Q: What does DFT (r2SCAN) give for PtCoAl in P6̄2m (remark: without LO-TO splitting)?
A: The highest phonon wavenumber at q = 0 (without LO–TO splitting) is 464 cm-1.

Q: What does EAM (force field) give for FeCo₃Pd in P1̄ (P1̄ configuration, 62% heteroatomic pairs)?
A: The V/N is 12.1 Å3/atom.

Task: estimate the vdW-DF3-opt1 result for wurtsalt ZnZrN2 in P3m1.
Answer: effective mass of electrons 1.54 m0

Q: What does hybrid DFT (HSE06) give for ordered PbS₀.₂Se₀.₈ in C2/m ((001) biaxial strain, ε_∥ = +2%, ε_⊥ = 0)?
A: The calculated bandgap energy is 0.85 eV.

Task: estimate the RPA@r2SCAN result for Pd3In2 in P-3m1 (remark: doubtful: it includes the strain energy of another functional's geometry).
Answer: ΔH_f -0.44 eV/atom

Q: What does DFT (r2SCAN) give for Mg4Rh2PtAu in R-3m (+0.5% biaxial strain in the (0001) plane)?
A: The lattice parameter a is 4.443 angstrom, the c lattice constant is 21.60 angstrom, the mass density is 9.379 g cm⁻³, the mean nearest-neighbour (NN) spacing is 2.675 angstrom, the shortest Rh–neighbor distance in the first coordination shell is 2.675 angstrom and the largest Rh–ligand distance in the first coordination shell is 2.740 angstrom.

Task: estimate the DFT (PBEsol) result for Hf₇Ru in I4/mmm.
Answer: DOS within ~0.2 eV of E_F 1.310 states/eV per atom

Task: estimate the PET-OMAD-S (machine-learned potential) result for In₄N₂AsSb in Pmm2.
Answer: wavenumber of the lowest-lying optical phonon at the Brillouin zone centre (negative if imaginary) 48.79 cm-1

Task: estimate the DFT (r2SCAN) result for RhAgRu₆ in P2/m.
Answer: ΔH_f 0.24 eV/atom

Task: estimate the DFT (r2SCAN) result for γ-TeO2 in P212121 (+2% uniaxial strain along [001], other dimensions held).
Answer: median ħω of optical transitions 6.873 eV, E(ε) − E(0) 0.549 meV/atom and axial stress under uniaxial loading (tensile positive) 0.884 GPa

Q: What does DFT (LDA) give for Ni₂Si in Pnma?
A: The DOS within ~0.4 eV of E_F is 0.405 states/eV per atom.

Task: estimate the DFT (r2SCAN) result for YCd₄ in Pmma.
Answer: wavenumber of the lowest-lying optical phonon at the Brillouin zone centre (negative if imaginary) 38.15 cm-1

Task: estimate the SevenNet-l3i5 (machine-learned potential) result for TaZrSe₂ in P6₃/mmc.
Answer: bulk modulus 104 GPa

Q: What does MACE-MPA-0 (machine-learned potential) give for Sn₂Si₄C₃Ge₃ in Pmm2 ((010) plane strained biaxially by -2%)?
A: The V/N is 17.3 Å3/atom.

Task: estimate the hybrid DFT (HSE06) result for Zr2GeAs3 in P-4m2.
Answer: DOS within ~0.2 eV of E_F 0.251 states/eV per atom, elastic stiffness constant C11 218.9 GPa, elastic stiffness constant C12 81.79 GPa, elastic stiffness constant C13 57.71 GPa, elastic stiffness constant C33 243.9 GPa and elastic stiffness constant C44 -37.88 GPa

Q: What does DFT (PBEsol) give for KAgC₂N₂ in R3̄m?
A: The k at 193 nm is 0.487.

Q: What does DFT (PBEsol) give for InGa₆P₇ in R3?
A: The hole conductivity effective mass (directional harmonic mean) is 0.198 m0.

Measurements on YCd2 (P-3m1) find a volume of 24.09 Å³/atom (diffraction).
Q: What does DFT (r2SCAN) give for YCd₂ in Cmcm?
A: The V/N is 24.0 Å3/atom.

Task: estimate the ωB97X result for PbVO₃ in P2₁/m (FM).
Answer: net spin moment 0.20 μ_B/atom

Q: What does r2SCAN+rVV10 give for Mg₃PtGa₃Ge₂ in P6̄2m?
A: The V/N is 17.4 Å3/atom.

Q: What does MS0 give for NdOI in P4/nmm?
A: The maximum atom-resolved spin moment is 2.569 Bohr magnetons.

Q: What does OFR2 give for Zr₅Ge in P6̄2m (remark: doubtful: it includes the strain energy of another functional's geometry)?
A: The ΔH_f is -0.18 eV/atom.

Task: estimate the DFT (LDA) result for MgCN₂ in R3̄m.
Answer: V/N 10.4 Å3/atom

Q: What does GFN1-xTB (tight binding) give for Be4ZnTe5 in I-4m2?
A: The elastic stiffness constant C44 is 60.02 GPa, the Poisson's ratio (Hill) is 0.246, the aggregate compressional wave velocity V_P is 5.184 km/s, the polycrystalline transverse sound velocity is 3.008 km/s and the Debye temperature from elastic constants is 350.3 K.

Q: What does PET-OMAD-S (machine-learned potential) give for TaAg₃Al₂ in P6₃/mmc?
A: The V/N is 16.4 Å3/atom.

Q: What does DFT (r2SCAN) give for CuCrSnSe₄ in Imma?
A: The ΔH_f is -0.57 eV/atom.

Q: What does PBEsol+SOC give for Fe₆AlGe₂ in P6̄2m?
A: The DOS within ~0.2 eV of E_F is 0.878 states/eV per atom, the maximum atom-resolved spin moment is 2.128 Bohr magnetons and the maximum absolute local orbital moment is 0.065 Bohr magnetons.

Q: What does DFT (PBEsol) give for NbMoAgAl₅ in Pmm2?
A: The DOS within ~0.2 eV of E_F is 0.341 states/eV per atom, the isotropic shear modulus μ (Hill approximation) is 89.80 GPa, the Young's modulus (Voigt–Reuss–Hill average) is 222.2 GPa, the Poisson's ratio (Hill) is 0.237, the aggregate compressional wave velocity V_P is 6.711 km/s and the polycrystalline transverse sound velocity is 3.939 km/s.

Q: What does PBEsol+DMFT give for Mn₅Fe₂Co₃ in P4/mmm ((100) plane strained biaxially by -1%)?
A: The calculated bandgap energy is 0.00 eV.

Task: estimate the PET-OMat-S (machine-learned potential) result for MnIr₃Al₂ in P3̄m1.
Answer: bulk modulus 222 GPa

Q: What does HSE12 give for Li₂MgGeTe₄ in I4̄?
A: The calculated smallest valence-to-conduction band gap at the same k-point is 2.467 eV and the hole conductivity effective mass (directional harmonic mean) is 0.444 m0.

Task: estimate the optB86b-vdW result for CdSc₄Ir₂ in R3̄m (remark: doubtful: it includes the strain energy of another functional's geometry).
Answer: ΔH_f -0.71 eV/atom